DFT results

SiO2 in Ima2, #46 ((001)-plane biaxial strain: +0.5%) was studied in DFT-PBEsol, where its volume equals 18.3 Å3/atom. In the lab, unstrained SiO2 (P3121) shows a volume of 12.56 Å³/atom (diffraction). Within DFT-PBEsol, PtPd2NiSi4 in Pm (+1.5% biaxial strain in the (001) plane) is found to have a volume of 14.2 Å3/atom. Ca4SeTe3 in P-4m2 was studied in DFT-PBEsol, where its volume equals 35.5 Å3/atom. NaAgTa2O6 in R3 (at 2 GPa) was studied in DFT-PBEsol, where its volume equals 11.8 Å3/atom.